Simulation summary

According to HSE, AlAsInP (Pmm2) (remark: without LO-TO splitting) has a highest optical phonon frequency at Γ of 417 cm^-1.
According to GGA-PBEsol, P2SiSn (I-42d) (remark: without LO-TO splitting) has a highest optical phonon frequency at Γ of 483 cm^-1.
At the r²SCAN level, AlGa2N3 (I-4m2) (at 7.5 gigapascals) (remark: without LO-TO splitting) shows a highest optical phonon frequency at Γ of 785 cm^-1.
According to r²SCAN, BaEu4Li (P4/mmm) (remark: without LO-TO splitting) has a highest optical phonon frequency at Γ of 227 cm^-1.
At the rigid-ion Morse (force field) level, GeO8SiSr4 (F222) (remark: without LO-TO splitting) shows a highest optical phonon frequency at Γ of 880 cm^-1.
According to r²SCAN, Pb2SSe3Sn2 (Pmm2) (uniaxial strain ∥ [010]: +1.5%, transverse dimensions constant) (remark: without LO-TO splitting) has a highest optical phonon frequency at Γ of 196 cm^-1.
At the PET-MAD-S 1.6 (machine-learned potential) level, Ge4SiSn5 (Imm2) (remark: without LO-TO splitting) shows a highest optical phonon frequency at Γ of 335 cm^-1.
According to r²SCAN, NiAs-type aluminium arsenide (P6_3/mmc) (uniaxial [0001] strain of -1%) (remark: without LO-TO splitting) has a highest optical phonon frequency at Γ of 422 cm^-1. As measured, unstrained AlAs (zinc blende, F-43m) has a highest zone-centre phonon of 363 cm⁻¹ (Raman).
At the GGA-PBEsol level, AlAs4Ga3 (Pmm2) (remark: without LO-TO splitting) shows a highest optical phonon frequency at Γ of 362 cm^-1.
According to LDA, Hg3As2I2 (C2/m) (at 2 GPa) (remark: without LO-TO splitting) has a highest optical phonon frequency at Γ of 225 cm^-1.
At the r²SCAN level, La3In2 (Immm) (-3.6% biaxial strain in the (010) plane) (remark: without LO-TO splitting) shows a highest optical phonon frequency at Γ of 154 cm^-1.
According to PET-OMat-S (machine-learned potential), BaNb2O6Sr (Fm-3m) (at 2.5 gigapascals) (remark: without LO-TO splitting) has a highest optical phonon frequency at Γ of 752 cm^-1.
According to GGA-PBEsol, Hf2N4TaZr (P3m1) (remark: without LO-TO splitting) has a highest optical phonon frequency at Γ of 667 cm^-1.
According to MACE-MPA-0 (machine-learned potential), GeLaZn (P6/mmm) (remark: without LO-TO splitting) has a highest optical phonon frequency at Γ of 184 cm^-1.
At the HSE level, AlK3P2 (Ibam) (remark: without LO-TO splitting) shows a highest optical phonon frequency at Γ of 376 cm^-1.
According to GGA-PBEsol, Ta2In (I4/mmm) (remark: without LO-TO splitting) has a highest optical phonon frequency at Γ of 187 cm^-1.